DFT results

MACE-MPA-0 (machine-learned potential) gives Ta4Ru2N3 (C2/m) a bulk elastic modulus of 235 GPa. PBE0 gives rhombohedral NaLiTaNbO6 (R3) a theoretical direct band gap of 5.492 eV. PBE gives cubic magnesium zinc gallium oxide (MgZnGa4O8) (F-43m) a CBM effective mass of 0.26 m₀. SevenNet-l3i5 (machine-learned potential) gives Mg6As2BiSb (Ama2) a GH of 16.75 GPa, a Young's modulus (Voigt–Reuss–Hill average) of 43.68 GPa, a highest phonon frequency at q = 0 for the cell used in the calculation of 264.9 cm^-1 and an energy difference ΔE with respect to the Fmm2 ordered configuration of 13.26 meV/atom. TPSS predicts that ZrHfMoSi6 (P2) has an electronic DOS in a window of about ±0.2 eV centered on the Fermi energy of 0.246 states/eV per atom. SCAN gives tetragonal intermetallic Hf2Ag (I4/mmm) (at 1.5 GPa) an electronic DOS in a window of about ±0.2 eV centered on the Fermi energy of 0.367 states/eV per atom and an average vF of 5.064 10⁵ m/s. LDA gives trigonal elemental selenium (Se) (P3121) a CBM effective mass of 0.09 m₀. PBEsol predicts that rhombohedral MgSnCSe (R3m) ([11-20] axis strained uniaxially by -1.6%) has a mean lateral strain ε_lat of 0.475 %. PBE predicts that orthorhombic barium lead oxide (BaPbO3) (Imma) (+1.6% isotropic strain within the (001) plane) has a lattice constant a of 6.231 Å, a b of 8.817 Å, a cell parameter along the c axis of 6.149 Å, a crystallographic density Dx of 7.719 g/cm³, a nearest-neighbor distance averaged over all atoms of 2.323 Å and a shortest bond length from O to its first coordination sphere of 2.219 Å. When BaPbO3 (orthorhombic distorted perovskite, Imma) is measured, a = 6.02, b = 6.063, c = 8.501 Å (ceramic, 300 K, Ibmm setting, X-ray powder diffraction, on the paper's own axes). When unstrained BaPbO3 (perovskite type) is measured, the density is 8.352 g/cm³ (X-ray cell volume). PBE predicts that austenite (elemental iron) (remark: not the ground state) has a bulk elastic modulus of 211 GPa. When Fe (Fm-3m) is measured, the bulk modulus is 127 GPa (fcc, zero-pressure value from linear pressure fit, synchrotron X-ray diffraction). r2SCAN gives bcc elemental potassium a cell volume per atom of 76.4 A^3/atom. As measured, K (Im-3m) has a volume of 71.77 Å³/atom (66 K, diffraction). MACE-MPA-0 (machine-learned potential) gives tetragonal intermetallic Fe6CoPtNi2 (P4mm) a C44 of 118.1 GPa, an isotropic Poisson ratio (VRH) of 0.355, a longitudinal acoustic velocity (polycrystalline average) of 5.243 km s⁻¹, a polycrystalline shear wave velocity of 2.487 km s⁻¹ and a Debye characteristic temperature from elastic data of 361.4 K.